{"compound": "CaZnO2", "space_group": "Pnma", "method": "r²SCAN", "electron mass parallel to the b-axis [mₑ]": 0.34, "me*[100] [mₑ]": 0.37, "c-axis electron effective mass [mₑ]": 0.43}
{"compound": "Na4MnO4", "space_group": "P-1", "method": "HSE", "max abs(m) in Mn atomic spheres [Bohr magnetons]": 2.38}
{"compound": "BaCa5Ag6", "space_group": "Cmmm", "method": "r²SCAN", "reflectance (λ = 450 nm) [%]": 51, "reflectance (λ = 550 nm) [%]": 53, "reflectance (λ = 633 nm) [%]": 47, "reflectance (λ = 650 nm) [%]": 47}
{"compound": "K2Cd3O4", "space_group": "C2/c", "method": "r²SCAN", "formation energy per atom [eV per atom]": -1.26}
{"compound": "ZrNbN2", "space_group": "Pbcm", "method": "r²SCAN", "ρλ product along the least favorable axis [×10⁻¹⁶ Ω m²]": 55.5}
{"compound": "AgBi5Nb4O18", "space_group": "Cm", "method": "r²SCAN shifted to the HSE06 gap", "nb(589 nm)": 2.38, "index of refraction at 589 nm for light polarized 12° from the c-axis": 2.38, "n(589 nm) at 12° from the a axis": 2.41}
{"compound": "Ni8GeSi2", "space_group": "Immm", "method": "r²SCAN", "ratio of absorption cross-section to particle volume for a small sphere suspended in water at wavelengths of 400 to 700 nm [μm²/μm³]": 23, "ratio of absorption cross-section to particle volume for a small sphere suspended in water at wavelengths of 700 to 1350 nm [μm²/μm³]": 4.0}
{"compound": "Sc2S2IBr", "space_group": "Pmm2", "method": "r²SCAN+rVV10", "Br quadrupolar coupling constant CQ (absolute value) [MHz]": 78.3, "highest nuclear quadrupole resonance frequency of bromine [MHz]": 40.6}
{"compound": "Li2O", "space_group": "Fm-3m", "experimental value": "bulk modulus 82 GPa (300 K, from elastic constants by inelastic neutron scattering)", "method": "r²SCAN", "bulk modulus [GPa]": 87}
{"compound": "KAgCO3", "space_group": "Ibca", "method": "r²SCAN", "elastic tensor component C11 [GPa]": 61.5, "elastic tensor component C12 [GPa]": 14.1, "elastic tensor component C13 [GPa]": 33.1, "elastic tensor component C22 [GPa]": 60.0, "elastic tensor component C23 [GPa]": 20.5, "elastic tensor component C33 [GPa]": 126}
{"compound": "V2WPt8", "space_group": "C2/m", "method": "r²SCAN", "largest sphere-integrated spin magnetic moment [Bohr magnetons]": 1.30}
{"compound": "Ta2Rh3Pd3", "space_group": "Pmmm", "method": "r²SCAN", "zz component of the Ta electric-field-gradient tensor in its principal axis system [×10²¹ V/m²]": 1.34, "asymmetry parameter η of the Ta EFG tensor": 0.69, "Ta quadrupolar coupling constant CQ (absolute value) [MHz]": 103, "highest nuclear quadrupole resonance frequency of tantalum [MHz]": 20.9}